- tetragonal MgAg2GeS4 (space group I-42m): r2SCAN lowest optical phonon at the zone centre (negative if imaginary) 49.65 cm⁻¹, mean electronic relative permittivity 5.771, long-wavelength refractive index (mean over directions) 2.402
- orthorhombic Ru2AgCu3 (space group Amm2), under 6 GPa: HSE06 volume 13.1 Å³/atom
- trigonal SrSbBiO6 (space group P312), uniaxial ε_[11-20] = +3%, ε⊥ = 0: PBEsol energy relative to the unstrained cell 8.063 meV/atom, uniaxial stress, positive in tension 5.556 GPa
- TiTa4 (space group R-3m): r2SCAN+SOC volume 17.8 Å³/atom
- rhombohedral ordered SnSi1.5Ge0.5C2 (space group R3m), under 1.5 GPa: PBEsol (remark: without LO-TO splitting) top optical phonon 810 cm-1
- cubic TiNbMn4 (space group F-43m): LDA net moment 0.00 μB/atom
- tetragonal Ti5Ir (space group P4/mmm): r2SCAN volume 16.4 Å³/atom
- Zn3ScAlS6 (space group R3m): HSE06+D3(BJ) energy of formation -1.22 eV/atom
- Al5N2P3 (space group R3m): BEEF-vdW energy of formation -0.63 eV/atom
- rhombohedral vanadium diboride (space group R-3m), lattice fixed to that of WB2: r2SCAN density of states within about 0.2 eV of the Fermi level 0.537 states/eV per atom, mean Fermi velocity 4.034 10⁵ m/s
- CdHgZn4S4Se2 (space group Cm): SevenNet-l3i5 (machine-learned potential) shear modulus (Hill average) 20.84 GPa, Young's modulus (Hill average) 55.87 GPa, highest zone-centre vibration of the computed cell 282.6 cm⁻¹, energy of mixing from HgZn2S2Se and CdZn2S2Se in the Imm2 structure 0.313 meV/atom, Poisson's ratio (Hill average) 0.341, longitudinal speed of sound in a polycrystal 4.098 km/s
- rhombohedral CsSbBr6 (space group R-3), lattice fixed to that of CsSbCl6: HSE06 calculated smallest direct gap 2.227 eV
- trigonal CuAgAl2O4 (space group P-3m1), SL with (m, n) = (2, 2): WC (remark: doubtful: it includes the strain energy of another functional's geometry) energy of formation -2.10 eV/atom
- tetragonal Ba2MnZn2P2O2 (space group I4/mmm), lattice fixed to that of Ba2MnZn2As2O2: PBEsol+DMFT largest lasting moment of a d shell in the paramagnet 4.702 μB, largest instantaneous moment of a d shell 4.731 μB
- orthorhombic cadmium telluride (space group Pnma): PBEsol calculated band gap 0.40 eV; vs expt.: CdTe (F-43m): band gap = 1.45 eV (bulk)
- C54 titanium digermanide, -1% (001) biaxial strain: PBEsol+DMFT largest lasting moment of a d shell in the paramagnet 0.078 μB, largest instantaneous moment of a d shell 1.639 μB, mass enhancement of the quasiparticles 1.112
- Y6Ge2Te3Se (space group C2): r2SCAN energy of formation -1.59 eV/atom
- Cu2MnSiSe4 (space group I-42m), +1.6% biaxial strain in the (001) plane, other dimensions held: r2SCAN net moment 0.62 μB/atom
- tetragonal zinc cyanamide (space group I-42d), -1.5% strain applied along the [110] axis: r2SCAN lattice constant a 8.722 Å, lattice constant c 5.442 Å, density 3.383 g/cm³, mean distance to the nearest neighbour 1.410 Å, shortest distance from N to its first shell of neighbours 1.222 Å, longest distance from N to its first shell of neighbours 1.224 Å; vs expt.: unstrained ZnCN2 (I-42d): a = 8.805, c = 5.433 Å (293 K, diffraction)
- cubic Pt3Cd (space group Pm-3m), -0.8% (001) biaxial strain: LDA lowest optical phonon at the zone centre (negative if imaginary) 117.9 cm⁻¹
- tetragonal FePdPt2 (space group P4/mmm), -0.75% strain applied along the [110] axis: r2SCAN net moment 1.16 μB/atom
- tetragonal ordered LiIn0.5Ga0.5Se2 (space group I-4), under 6 GPa: B3LYP calculated band gap 3.37 eV
- tetragonal TiNb3C2N2 (space group P4/mmm): r2SCAN lattice constant a 4.404 Å, lattice constant c 4.419 Å, density 7.335 g/cm³, mean distance to the nearest neighbour 2.202 Å
- tetragonal BaMgW2O8 (space group I-4m2): HSE06 (remark: without LO-TO splitting) top optical phonon 1025 cm-1